Calculated properties

Formula & Space group & Method & Result & measured \\
\hline
MgRh6SiP3 & P-6m2 & r²SCAN & ΔE$_f$ -0.9 eV/atom & - \\
MgFeSnO4 & Imma & r²SCAN+U & average atomic basin volume of magnesium from Bader analysis 5.5 Å3; average atomic basin volume of iron from Bader analysis 9.4 Å3; average atomic basin volume of tin from Bader analysis 9.8 Å3; average atomic basin volume of oxygen from Bader analysis 14.6 Å3 & - \\
orthorhombic MnTiO$_3$ (manganese titanium oxide) & Cmcm, No. 63 & r²SCAN+U & max. atomic-sphere spin moment m$_s$ 4.00 μB & MnTiO3 (R-3): ordered moment = 4.55 μB (powder, for Mn, 4.2 K, neutron diffraction) \\
orthorhombic NaSr$_3$Br$_7$ (sodium strontium bromide) & Cmcm, No. 63 & r²SCAN+rVV10 & sodium electric field gradient (V$_{zz}$) 0.78 ×10²¹ V/m²; sodium electric field gradient (EFG) asymmetry parameter 0.87; Na quadrupolar coupling constant C$_Q$ (absolute value) 1.97 MHz; highest zero-field quadrupole resonance frequency of the Na nuclei 1.10 MHz & - \\
orthorhombic Mg$_6$In$_5$Sn intermetallic & Immm, No. 71 & r²SCAN & occupation n_5p per Sn atom 3.3; band center ε_5p − E$_F$ of occupied Sn states -3.05 eV & - \\
tetragonal Ba$_2$C (barium carbide) & P4/mmm, No. 123 & r²SCAN & ε$_2$^inter(0.5 eV) 24; ε$_2$^inter(0.75 eV) 18; ε$_2$^inter(1 eV) 16; ε$_2$^inter(1.25 eV) 13; ε$_2$^inter(1.5 eV) 8.7; ε$_2$^inter(2 eV) 4.8 & - \\
monoclinic Y$_4$As$_2$PTe & P2/m, No. 10 & r²SCAN+rVV10 & width of the hyperbolic region 0.00 eV; average imaginary part of the interband relative permittivity (800–2500 nm) 0.87 & - \\
K3EuP2O8 & P21/m, monoclinic & r²SCAN & calculated direct band gap 0.46 eV & - \\
AgTiTeO6 & C2/c & r²SCAN & effective hole mass along a direction tilted 19° from the normal to the a–b plane 2.5 m0; hole eff. mass (19° from a) 3.4 m0; hole effective mass along b 3.5 m0 & - \\
hexagonal CeAuCd intermetallic & P$\bar{6}$2m, No. 189 & r²SCAN & 5d-projected local density of states at the Fermi level per eV per cerium atom 1.15; 4f-projected local density of states at the Fermi level per eV per cerium atom 0.55; 5d-projected local density of states at the Fermi level per eV per gold atom 0.048; 4d-projected local density of states at the Fermi level per eV per cadmium atom 0.009 & - \\
tetragonal Y$_5$PdTe$_4$ (yttrium palladium telluride) & I4/m, No. 87 & r²SCAN+rVV10 & palladium electric field gradient (V$_{zz}$) -16.9 ×10²¹ V/m²; palladium electric field gradient (EFG) asymmetry parameter 0.00; Pd quadrupolar coupling constant C$_Q$ (absolute value) 270 MHz; highest zero-field quadrupole resonance frequency of the Pd nuclei 81.0 MHz; tellurium electric field gradient (V$_{zz}$) 4.74 ×10²¹ V/m²; tellurium electric field gradient (EFG) asymmetry parameter 0.90 & - \\
C9H4N3OSTl & P21/c & r²SCAN+rVV10 & thallium electric field gradient (V$_{zz}$) 9.81 ×10²¹ V/m²; thallium electric field gradient (EFG) asymmetry parameter 0.89; oxygen electric field gradient (V$_{zz}$) -19.0 ×10²¹ V/m²; oxygen electric field gradient (EFG) asymmetry parameter 0.97; O quadrupolar coupling constant C$_Q$ (absolute value) 11.8 MHz; highest zero-field quadrupole resonance frequency of the O nuclei 3.13 MHz & - \\
CaCrOTe2 & C2/m & r²SCAN & ħω_p 1.83 eV; r.m.s. Fermi speed 2.97 ×10⁵ m/s; ρ$_{0λ}$ product 51.7 ×10⁻¹⁶ Ω m²; minimum unscreened plasma frequency 0.79 eV; ω$_p$,max 2.93 eV; product of resistivity and electron mean free path along the most favourable axis 23.3 ×10⁻¹⁶ Ω m² & - \\
orthorhombic Rb$_2$TlAlSb$_2$ (rubidium thallium aluminum antimonide) & Ibam, No. 72 & r²SCAN+rVV10 & Sb quadrupolar coupling constant C$_Q$ (absolute value) 107 MHz; highest zero-field quadrupole resonance frequency of the Sb nuclei 31.2 MHz & - \\
tetragonal Nb$_4$S$_9$Br$_8$ & I4mm, No. 107 & r²SCAN+rVV10 & occupation n_4d per Nb atom 3.9; occupation n_3p per S atom 4.2; barycentre of the filled part of the S 3p band referenced to the valence band edge E$_v$ -3.80 eV; occupation n_4p per Br atom 5.3; barycentre of the filled part of the Br 4p band referenced to the valence band edge E$_v$ -2.11 eV & - \\
TiPd4Al3 & R-3m & r²SCAN & ε$_2$^inter(0.5 eV) 88; ε$_2$^inter(0.75 eV) 45; ε$_2$^inter(1 eV) 31; ε$_2$^inter(1.25 eV) 32; ε$_2$^inter(1.5 eV) 23; ε$_2$^inter(2 eV) 18 & - \\